Calculated properties

| Formula | Space group | Case | Theory | Remark | Result | expt. |
|---|---|---|---|---|---|---|
| tetragonal Ni₂CoCuIn₈ | P422, #89 | - | r2SCAN | - | DOS within ~0.4 eV of EF 0.543 states/eV per atom; G_VRH 24.54 GPa; modulus of elasticity (Hill average) 66.80 GPa; C11 127.9 GPa; C12 73.92 GPa; C13 65.17 GPa | - |
| Zr2TiCrS8 | P-3m1 | - | HSE06 | - | DOS within ~0.4 eV of EF 0.118 states/eV per atom; spin polarisation near the Fermi level 52.69 %; maximum local spin moment 3.054 μ_B | - |
| tetragonal CdMnSn | P4/nmm, #129 | - | r2SCAN | not the ground state | DOS within ~0.4 eV of EF 0.453 states/eV per atom; maximum local spin moment 4.110 μ_B | - |
| Fe8Al2Si | C2/m | spins alternating (010) planes | r2SCAN | - | DOS within ~0.4 eV of EF 0.839 states/eV per atom; maximum local spin moment 2.212 μ_B | - |
| CoPdAu2In | P3m1 | -1% uniaxial strain along [0001] | HSE06 | - | DOS within ~0.4 eV of EF 0.360 states/eV per atom; maximum local spin moment 2.147 μ_B; strain-induced change in total energy 0.906 meV/atom; uniaxial stress (tension positive) -1.614 GPa | - |
| triclinic Hf₄CN₂ | P1, #1 | - | HISS | - | DOS within ~0.4 eV of EF 0.226 states/eV per atom | - |
| triclinic Ir₄Pt₆Ni₂CuAu₃ | P1, #1 | at 1.5 GPa | HSE06 | - | DOS within ~0.4 eV of EF 0.653 states/eV per atom | - |
| WV2O6 | P42/mnm | - | r2SCAN | - | DOS within ~0.4 eV of EF 0.368 states/eV per atom; spin polarisation near the Fermi level 99.21 %; maximum local spin moment 1.566 μ_B | ordered moment 0.9 μB (for V, neutron powder diffraction) |
| orthorhombic Pt₂Ag₅Au₅ | Pmmm, #47 | +2% uniaxial strain along [010], other dimensions held | r2SCAN | - | DOS within ~0.4 eV of EF 0.344 states/eV per atom; strain-induced change in total energy 3.381 meV/atom; uniaxial stress (tension positive) 3.261 GPa | - |
| Sc3GeN2 | P63/mmc | at 6 GPa | SCAN+rVV10 | - | DOS within ~0.4 eV of EF 0.187 states/eV per atom | - |
| tetragonal Sr₄Hf₃RuO₁₂ | P4/mmm, #123 | on the lattice of Ba4Hf3RuO12 | PBEsol | - | DOS within ~0.4 eV of EF 0.193 states/eV per atom; spin polarisation near the Fermi level -7.32 %; maximum local spin moment 1.045 μ_B | - |
| Ag9Al5Ga | R3 | - | r2SCAN | doubtful | DOS within ~0.4 eV of EF 0.252 states/eV per atom | - |